First-principles data

LDA gives a two-dimensional (2D) nanosheet of MnBi2Se2Te2 an electron effective mass of 0.86 m_e.

As measured, LaCoO3 (Pm-3m) at ambient pressure has a volume of 11.15 Å³/atom (diffraction). r2SCAN gives cubic perovskite lanthanum cobaltite (at 2.5 GPa) a volume of 11.0 Å³/atom.